crystal; space group; system; functional; remark; mean atomic volume [Å³/atom]; expt.
YRu; Pm-3m, no. 221; uniaxially strained by -2.25% along [111]; SCAN; -; 19.2; -
MoWFe2As4; Pm, no. 6; -; GGA-PBEsol; -; 14.9; -
NbTa2Pt2Al4; C222, no. 21; at 4 GPa; r2SCAN meta-GGA; -; 15.9; -
PtNi2Ge; I-4m2, no. 119; -; r2SCAN meta-GGA; -; 12.5; -
SrCaNI; R3m, no. 160; -; r2SCAN meta-GGA; -; 24.9; -
WNi2Si2; I4/mmm; -; GGA-PBEsol; -; 12.2; -
Na2SO4 (sodium sulfate); Cmcm, no. 63; -; MACE-MPA-0 (machine-learned potential); -; 13.2; volume = 12.57 Å³/atom (diffraction)
TiO2 (titanium dioxide); P6_3/mmc, no. 194; at 4 GPa; LAK; -; 23.8; TiO2 (P42/mnm) at ambient pressure: volume = 10.40 Å³/atom (diffraction)
La2Cr2C3; C2/m, no. 12; -; GAM; -; 15.3; -
Pb4HgS5; I4; -; PET-OMAD-S (machine-learned potential); -; 24.7; -
Li4MnVAs3O12; P1, no. 1; -; GGA-PBEsol; -; 12.1; -
ordered InAs0.25Sb0.75; I-42m, no. 121; -; PET-OMat-S (machine-learned potential); -; 34.7; -
Pb3CdSe4; P4/mmm, no. 123; (100) in-plane biaxial strain of +1%; MACE-MPA-0 (machine-learned potential); -; 28.9; -
monoclinic aluminum niobate; -; uniaxially strained by +1.5% along [010]; GGA-PBEsol; -; 11.8; -
C2Cl6Zn; P2_1/c, no. 14; at 2 GPa; HSE06+D3; -; 22.3; -
HSbTe2; C2/m, no. 12; -; HSE06+D3; -; 29.0; -
GeCl3F3Si; C2/m, no. 12; -; HSE06+D3; -; 25.1; -
CeLi2In; Fm-3m, no. 225; -; optPBE-vdW; -; 21.7; -
MnRhP; P-62m, no. 189; -; GGA-PBEsol; -; 12.7; -
SnSb4Se7; P-3m1, no. 164; -; BEEF-vdW; -; 29.6; -
Pd10Au2In3Bi; Pmmm, no. 47; -; MACE-MPA-0 (machine-learned potential); -; 17.2; -
C7H8S; P21; at 2 GPa; r²SCAN+rVV10; -; 9.0; -
Hg4PbSe4Te; Imm2, no. 44; -; r2SCAN meta-GGA; -; 32.7; -
Ni2Mo3O8; P6_3mc, no. 186; uniaxially strained by -1% along [0001]; r2SCAN meta-GGA; doubtful: a label or description may not fit the structure that was computed; 11.1; -